DFT results

formula; symmetry; functional; length of lattice vector a [Å]; unit-cell parameter c [Å]; ρ_calc [g/cm^3]; average nearest-neighbor distance ⟨d_NN⟩ [Å]; average distance from Te to its 3 nearest neighbors [Å]; lab value
PtTe; R-3m; r²SCAN+D3(BJ); 3.959; 20.16; 11.75; 2.597; 2.597; a = 3.953, c = 19.794 Å (single crystal, 200 K, single-crystal X-ray diffraction)